First-principles data

Q: What does r2SCAN give for MnCoAl₂ [P4/mmm]?
A: The net magnetization is 0.59 μ_B/atom.

Q: What does HSE06 give for Sn₂SSe(100) surface [Pmn2₁] (8.2 Å film)?
A: The ionisation energy is 5.47 eV.

Q: What does PBE+D3(BJ) give for Se substituting for S (Se_S) (next to 3 Re) in SnReS₄ [P-6m2] (1 in 16)?
A: The density of states N(E) averaged over approximately E_F ± 0.4 eV is 0.349 states/eV per atom.

Task: estimate the PET-OMat-S (machine-learned potential) result for Hf5Nb3C8 [P4/mmm].
Answer: single-crystal elastic constant C44 142.6 GPa

Q: What does r2SCAN+D3(BJ) give for ZnPS3 [C2/m]?
A: The m_e* is 0.32 mₑ.

Task: estimate the RPBE result for a neutral Li interstitial in YScAl4N6 [Cm] (36-atom cell, from the pure elements) (remark: doubtful: it includes the strain energy of another functional's geometry).
Answer: defect formation energy 2.50 eV

Task: estimate the PBEsol result for HfGe₂(001) surface [Cmcm] (7.5 Å film).
Answer: density of states N(E) averaged over approximately E_F ± 0.2 eV 0.362 states/eV per atom

Task: estimate the r2SCAN result for Se substituting for S in Zn2STe [R3m] (1 in 7) (remark: doubtful: it includes the strain energy of another functional's geometry).
Answer: ΔE_sub 0.10 eV

Q: What does PBEsol give for Pb₄TeSSe₂ [P4mm]?
A: The mean atomic volume is 29.3 Å^3/atom.

Q: What does r2SCAN give for Al substituting for Cd (Al_Cd) in CdZn₂S₃ [P3m1] (1 in 4)?
A: The lattice parameter a is 3.902 angstrom, the lattice parameter c is 9.679 angstrom, the average distance from the dopant site to its 4 nearest neighbors is 2.276 angstrom and the relative change in volume per atom is -0.810 %.

Q: What does r2SCAN give for a neutral C vacancy in Mo2GaC MAX phase [P63/mmc] (32-atom cell)?
A: The mean radial displacement of the defect's first coordination shell (positive outward) is -0.124 angstrom and the largest displacement magnitude among host-lattice atoms is 0.125 angstrom.

Task: estimate the PBE result for TaNO [C2/m].
Answer: calculated band gap 2.26 eV
When it is measured, the optical gap is 2.15 eV (roughly, at an unstated temperature).

Q: What does HSE06 give for a neutral O interstitial in CsH2PO4 [P21/m] (32-atom cell) (remark: doubtful: the cell's symmetry or starting geometry may have kept it from a lower structure)?
A: The calculated maximum gap around the Fermi energy is 3.286 eV, the calculated E_LUMO − E_HOMO is 3.286 eV and the maximum atom-resolved spin moment is 1.392 Bohr magnetons.

Task: estimate the LDA result for an isolated sheet of HfVTe₄ [P2/m] (1 layer).
Answer: net magnetization 0.22 μ_B/atom

Q: What does PET-OMat-S (machine-learned potential) give for Pb₂Si₃Ge₅ [C2]?
A: The incompressibility is 54 GPa.

Task: estimate the r2SCAN result for Ge₂ScSbTe₅(010) surface [Cm] (11.9 Å film) (remark: doubtful: it includes the strain energy of another functional's geometry).
Answer: surface energy per unit area 0.12 J/m^2

Q: What does PBEsol give for an isolated sheet of WMoSe₄?
A: The ionisation energy is 5.24 eV.

Task: estimate the PBE+D3(BJ) result for tetragonal LaOBiS₂.
Answer: mean atomic volume 22.5 Å^3/atom

Q: What does PBEsol give for ZnFeTe2 [P-3m1]?
A: The density of states N(E) averaged over approximately E_F ± 0.2 eV is 0.337 states/eV per atom and the mean magnitude of the group velocity on the Fermi surface is 4.457 10⁵ m/s.

Task: estimate the r2SCAN+SOC result for a (010)-cut slab of ScIn₂AlN₄ (about 8 Å thick (on the ordered crystal's own axes)).
Answer: ionisation energy 5.01 eV

Task: estimate the HSE06 result for the (010) surface of TiPtSi [Pnma] (7.6 Å film).
Answer: calculated band gap 0.00 eV

Q: What does revPBE give for hexagonal CdTe(10-10) surface (12.1 Å film)?
A: The ionisation energy is 5.26 eV.
As measured, CdTe (phase not stated) has an ionisation energy of 5.78 eV (p-type, quoted as hole affinity).

Q: What does RPBE give for a (100)-cut slab of WMoSi₄ (about 8 Å thick ({001} on the underlying tetragonal axes), with Ge for the outermost Si)?
A: The E_vac − E_F is 4.31 eV.

Q: What does PBE give for a neutral vacancy on the O sublattice (V_O) (next to 2 Ge and 1 Sn) in SnGeO₄ [Pnc2] (24-atom cell, from the pure elements)?
A: The defect formation energy is 3.44 eV.

Task: estimate the PBEsol result for Rb₂CrF₆ [Fm-3m].
Answer: net magnetization 0.22 μ_B/atom

Q: What does LDA give for BeZn₃S₃Se(11-20) surface [R3m] (5.6 Å film) (remark: doubtful: it includes the strain energy of another functional's geometry)?
A: The surface energy per unit area is 0.72 J/m^2.

Task: estimate the PBEsol result for a (001) film of HfZrSi2 (about 12 Å thick (on the ordered crystal's own axes), with Ti for the outermost Zr).
Answer: mean nearest-neighbour (NN) spacing 2.537 angstrom, thickness t measured between outermost atomic centres 10.87 angstrom and minimum distance d_min from a substitution site to any atom in the rest of the slab 2.481 angstrom

Q: What does MACE-MPA-0 (machine-learned potential) give for MgGeTiSnO6 [R3]?
A: The incompressibility is 113 GPa.

Task: estimate the PET-OMat-S (machine-learned potential) result for In₅P₃As₂ [I-4m2].
Answer: Hill shear modulus 28.98 GPa, E_VRH 73.71 GPa, single-crystal elastic constant C11 99.08 GPa, single-crystal elastic constant C12 21.60 GPa, single-crystal elastic constant C13 41.05 GPa and single-crystal elastic constant C33 78.51 GPa

Q: What does SevenNet-l3i5 (machine-learned potential) give for Na₂SiO₃ [Cmc2₁]?
A: The enthalpy of formation is -2.36 eV/atom.
In the lab, it shows a formation enthalpy of -360.4 kcal/mol, or -2.605 eV/atom (single crystal, 298 K).

Task: estimate the PET-OMat-S+D3(BJ) (machine-learned potential) result for BiSb3Se2Te4 [R3m].
Answer: single-crystal elastic constant C44 23.05 GPa

Task: estimate the PBE result for Mn₂Fe₅Co [C2/m].
Answer: net magnetization 1.84 μ_B/atom